Relaxed structures from a DFT study of Tl on Si's site in Si (Fd-3m)

They can include metastable forms and reference structures, such as a clean host or a free molecule. Learned potentials proposed many of the starting structures, and made any amorphous part.

A periodic cell (Si53Tl, charge +3), relaxed in r2SCAN:
54
Lattice="8.1665 -8.1665 0 8.1665 0 8.1665 0 -8.1665 8.1665" pbc="T T T"
Si 4.764 -3.401 2.07
Si 7.292 -5.957 2.236
Si 2.211 -0.87 2.236
Si 8.79 -10.233 3.408
Si 6.102 -7.543 3.405
Si 3.393 -4.776 3.382
Si 7.49 -8.845 4.786
Si 4.772 -6.108 4.75
Si 10.201 -6.131 4.783
Si 2.062 -3.405 4.758
Si 7.46 -3.399 4.758
Si 4.76 -0.702 4.755
Si 8.834 -12.905 6.104
Si 6.122 -10.211 6.126
Si 11.563 -10.202 6.121
Si 3.433 -7.488 6.101
Si 8.846 -7.487 6.127
Si 6.131 -4.769 6.12
Si 2.252 -5.92 7.366
Si 7.271 -0.888 7.388
Si 7.508 -11.542 7.486
Si 4.793 -8.822 7.483
Si 10.206 -8.844 7.476
Si 7.49 -6.125 7.476
Si 12.897 -6.143 7.488
Si 4.766 -3.401 7.469
Si 10.191 -3.433 7.489
Tl 8.878 -15.623 8.667
Si 6.106 -12.91 8.778
Si 3.424 -10.223 8.777
Si 8.854 -10.189 8.845
Si 6.144 -7.477 8.844
Si 11.549 -7.493 8.847
Si 8.84 -4.782 8.847
Si 11.617 -12.88 8.882
Si 14.24 -10.261 8.897
Si 10.218 -11.529 10.197
Si 12.887 -8.854 10.205
Si 7.501 -8.832 10.196
Si 4.803 -6.116 10.197
Si 10.199 -6.133 10.199
Si 7.479 -3.446 10.206
Si 6.142 -10.188 11.545
Si 11.586 -15.595 11.56
Si 8.907 -12.913 11.56
Si 14.292 -12.937 11.599
Si 11.563 -10.207 11.6
Si 8.849 -7.484 11.565
Si 12.93 -11.57 12.941
Si 10.201 -8.823 12.933
Si 7.505 -6.137 12.933
Si 14.275 -15.63 14.278
Si 11.569 -12.93 14.288
Si 8.877 -10.218 14.28

A periodic cell (Si53Tl, charge +2, atomic moments summing to 0.4 μB), relaxed in r2SCAN with forces of up to 0.12 eV/Å left:
54
Lattice="8.1665 -8.1665 0 8.1665 0 8.1665 0 -8.1665 8.1665" pbc="T T T"
Si 4.764 -3.394 2.058
Si 7.349 -6 2.213
Si 2.16 -0.804 2.209
Si 8.807 -10.222 3.412
Si 6.103 -7.521 3.411
Si 3.395 -4.766 3.384
Si 7.486 -8.841 4.786
Si 4.77 -6.109 4.752
Si 10.206 -6.119 4.784
Si 2.052 -3.397 4.757
Si 7.475 -3.391 4.761
Si 4.764 -0.682 4.758
Si 8.852 -12.902 6.1
Si 6.121 -10.204 6.134
Si 11.568 -10.199 6.117
Si 3.428 -7.468 6.098
Si 8.846 -7.479 6.127
Si 6.128 -4.758 6.117
Si 2.212 -5.953 7.387
Si 7.318 -0.836 7.406
Si 7.51 -11.549 7.485
Si 4.778 -8.814 7.483
Si 10.209 -8.84 7.478
Si 7.486 -6.116 7.477
Si 12.913 -6.138 7.486
Si 4.766 -3.394 7.478
Si 10.188 -3.41 7.487
Tl 8.867 -15.624 8.689
Si 6.124 -12.921 8.792
Si 3.407 -10.2 8.791
Si 8.855 -10.189 8.846
Si 6.137 -7.471 8.845
Si 11.557 -7.487 8.847
Si 8.839 -4.768 8.847
Si 11.61 -12.883 8.864
Si 14.25 -10.243 8.873
Si 10.216 -11.54 10.2
Si 7.497 -8.828 10.198
Si 12.904 -8.848 10.205
Si 4.787 -6.11 10.2
Si 10.2 -6.125 10.199
Si 7.479 -3.42 10.206
Si 6.137 -10.188 11.549
Si 11.586 -15.607 11.571
Si 8.887 -12.906 11.571
Si 14.292 -12.928 11.59
Si 11.563 -10.2 11.591
Si 8.848 -7.478 11.567
Si 12.93 -11.562 12.941
Si 10.202 -8.823 12.937
Si 7.5 -6.127 12.936
Si 14.275 -15.642 14.271
Si 11.57 -12.921 14.297
Si 8.855 -10.214 14.272

A periodic cell (Si53Tl, charge +2, net moment 1 μB), relaxed in HSE06 with forces of up to 0.12 eV/Å left:
54
Lattice="8.1665 -8.1665 0 8.1665 0 8.1665 0 -8.1665 8.1665" pbc="T T T"
Si 4.764 -3.394 2.068
Si 7.327 -5.981 2.238
Si 2.181 -0.828 2.24
Si 8.798 -10.236 3.422
Si 6.09 -7.527 3.424
Si 3.39 -4.769 3.38
Si 7.487 -8.839 4.79
Si 4.767 -6.097 4.754
Si 10.205 -6.121 4.788
Si 2.064 -3.395 4.756
Si 7.463 -3.391 4.761
Si 4.763 -0.695 4.759
Si 8.848 -12.892 6.092
Si 6.119 -10.207 6.128
Si 11.562 -10.194 6.122
Si 3.435 -7.474 6.091
Si 8.846 -7.48 6.132
Si 6.132 -4.763 6.122
Si 2.228 -5.937 7.371
Si 7.299 -0.852 7.391
Si 7.512 -11.541 7.48
Si 4.787 -8.813 7.478
Si 10.207 -8.838 7.48
Si 7.489 -6.118 7.48
Si 12.906 -6.14 7.483
Si 4.766 -3.394 7.464
Si 10.187 -3.418 7.484
Tl 8.87 -15.625 8.689
Si 6.119 -12.915 8.78
Si 3.412 -10.204 8.779
Si 8.855 -10.188 8.848
Si 6.139 -7.47 8.848
Si 11.554 -7.488 8.849
Si 8.839 -4.77 8.85
Si 11.62 -12.872 8.866
Si 14.238 -10.255 8.877
Si 10.22 -11.534 10.199
Si 7.5 -8.827 10.195
Si 12.899 -8.849 10.204
Si 4.792 -6.106 10.198
Si 10.198 -6.128 10.197
Si 7.476 -3.426 10.204
Si 6.141 -10.184 11.545
Si 11.599 -15.598 11.581
Si 8.896 -12.896 11.58
Si 14.292 -12.928 11.594
Si 11.566 -10.201 11.594
Si 8.847 -7.478 11.566
Si 12.93 -11.563 12.937
Si 10.203 -8.822 12.931
Si 7.502 -6.125 12.932
Si 14.267 -15.636 14.262
Si 11.573 -12.92 14.292
Si 8.861 -10.22 14.265

A periodic cell (Si53Tl, charge +3), relaxed in HSE06 with forces of up to 0.15 eV/Å left:
54
Lattice="8.1665 -8.1665 0 8.1665 0 8.1665 0 -8.1665 8.1665" pbc="T T T"
Si 4.763 -3.401 2.08
Si 7.269 -5.937 2.26
Si 2.232 -0.893 2.26
Si 8.783 -10.243 3.418
Si 6.09 -7.548 3.419
Si 3.387 -4.781 3.38
Si 7.49 -8.844 4.79
Si 4.768 -6.095 4.754
Si 10.201 -6.131 4.787
Si 2.074 -3.406 4.76
Si 7.447 -3.395 4.763
Si 4.765 -0.715 4.76
Si 8.832 -12.901 6.099
Si 6.12 -10.212 6.124
Si 11.555 -10.194 6.128
Si 3.437 -7.493 6.095
Si 8.845 -7.487 6.129
Si 6.138 -4.778 6.127
Si 2.274 -5.901 7.355
Si 7.246 -0.912 7.374
Si 7.512 -11.536 7.48
Si 4.798 -8.819 7.478
Si 10.201 -8.839 7.479
Si 7.495 -6.13 7.479
Si 12.891 -6.144 7.486
Si 4.766 -3.401 7.45
Si 10.19 -3.44 7.486
Tl 8.877 -15.624 8.639
Si 6.102 -12.904 8.765
Si 3.43 -10.227 8.765
Si 8.852 -10.187 8.846
Si 6.146 -7.479 8.845
Si 11.547 -7.493 8.849
Si 8.841 -4.784 8.849
Si 11.632 -12.866 8.888
Si 14.223 -10.277 8.904
Si 10.219 -11.523 10.195
Si 12.882 -8.854 10.204
Si 7.505 -8.828 10.193
Si 4.809 -6.115 10.195
Si 10.195 -6.137 10.197
Si 7.478 -3.452 10.204
Si 6.146 -10.184 11.541
Si 11.597 -15.589 11.571
Si 8.914 -12.903 11.57
Si 14.288 -12.934 11.602
Si 11.566 -10.21 11.602
Si 8.849 -7.484 11.567
Si 12.93 -11.569 12.94
Si 10.204 -8.823 12.925
Si 7.505 -6.133 12.925
Si 14.271 -15.621 14.272
Si 11.571 -12.928 14.286
Si 8.886 -10.222 14.276

A periodic cell (Si53Tl, charge +2, net moment 1 μB), relaxed in DD-RSH-CAM with forces of up to 0.13 eV/Å left:
54
Lattice="8.1665 -8.1665 0 8.1665 0 8.1665 0 -8.1665 8.1665" pbc="T T T"
Si 4.764 -3.394 2.068
Si 7.324 -5.977 2.24
Si 2.185 -0.831 2.242
Si 8.798 -10.236 3.423
Si 6.09 -7.527 3.424
Si 3.39 -4.769 3.38
Si 7.487 -8.84 4.789
Si 4.767 -6.097 4.754
Si 10.205 -6.121 4.788
Si 2.064 -3.396 4.756
Si 7.463 -3.391 4.76
Si 4.764 -0.695 4.758
Si 8.847 -12.892 6.091
Si 6.12 -10.207 6.128
Si 11.563 -10.194 6.122
Si 3.436 -7.474 6.09
Si 8.846 -7.48 6.131
Si 6.132 -4.763 6.121
Si 2.232 -5.932 7.366
Si 7.294 -0.857 7.385
Si 7.511 -11.541 7.48
Si 4.787 -8.814 7.479
Si 10.206 -8.838 7.48
Si 7.489 -6.118 7.48
Si 12.907 -6.139 7.484
Si 4.766 -3.394 7.464
Si 10.188 -3.417 7.484
Tl 8.868 -15.626 8.697
Si 6.117 -12.913 8.781
Si 3.413 -10.206 8.78
Si 8.855 -10.188 8.848
Si 6.139 -7.47 8.848
Si 11.555 -7.487 8.849
Si 8.839 -4.77 8.849
Si 11.62 -12.871 8.867
Si 14.237 -10.255 8.877
Si 10.22 -11.533 10.199
Si 7.5 -8.827 10.195
Si 12.899 -8.849 10.204
Si 4.793 -6.106 10.199
Si 10.198 -6.128 10.197
Si 7.476 -3.426 10.204
Si 6.141 -10.184 11.545
Si 11.599 -15.598 11.582
Si 8.896 -12.895 11.581
Si 14.292 -12.927 11.594
Si 11.566 -10.201 11.595
Si 8.847 -7.478 11.566
Si 12.93 -11.563 12.938
Si 10.203 -8.822 12.931
Si 7.501 -6.125 12.932
Si 14.266 -15.635 14.261
Si 11.573 -12.92 14.293
Si 8.861 -10.222 14.264

A periodic cell (Si53Tl, charge +3), relaxed in DD-RSH-CAM with forces of up to 0.13 eV/Å left:
54
Lattice="8.1665 -8.1665 0 8.1665 0 8.1665 0 -8.1665 8.1665" pbc="T T T"
Si 4.763 -3.401 2.079
Si 7.27 -5.936 2.26
Si 2.232 -0.892 2.26
Si 8.783 -10.243 3.417
Si 6.091 -7.548 3.418
Si 3.387 -4.78 3.38
Si 7.49 -8.845 4.79
Si 4.768 -6.097 4.754
Si 10.201 -6.131 4.786
Si 2.073 -3.406 4.76
Si 7.449 -3.394 4.763
Si 4.765 -0.713 4.76
Si 8.831 -12.901 6.098
Si 6.12 -10.212 6.124
Si 11.555 -10.194 6.127
Si 3.437 -7.494 6.095
Si 8.845 -7.487 6.128
Si 6.139 -4.778 6.126
Si 2.276 -5.898 7.35
Si 7.243 -0.915 7.368
Si 7.511 -11.536 7.48
Si 4.798 -8.82 7.478
Si 10.201 -8.839 7.479
Si 7.495 -6.13 7.479
Si 12.892 -6.144 7.486
Si 4.766 -3.402 7.451
Si 10.19 -3.439 7.487
Tl 8.875 -15.626 8.651
Si 6.102 -12.903 8.767
Si 3.43 -10.227 8.766
Si 8.852 -10.187 8.846
Si 6.146 -7.479 8.845
Si 11.547 -7.493 8.849
Si 8.841 -4.784 8.849
Si 11.632 -12.866 8.888
Si 14.224 -10.277 8.903
Si 10.219 -11.522 10.195
Si 12.882 -8.854 10.204
Si 7.505 -8.828 10.193
Si 4.809 -6.115 10.195
Si 10.195 -6.137 10.197
Si 7.478 -3.452 10.205
Si 6.146 -10.184 11.541
Si 11.597 -15.589 11.571
Si 8.914 -12.902 11.57
Si 14.288 -12.934 11.603
Si 11.567 -10.21 11.603
Si 8.849 -7.484 11.566
Si 12.93 -11.57 12.941
Si 10.204 -8.823 12.925
Si 7.505 -6.134 12.925
Si 14.271 -15.62 14.271
Si 11.571 -12.929 14.286
Si 8.887 -10.223 14.274
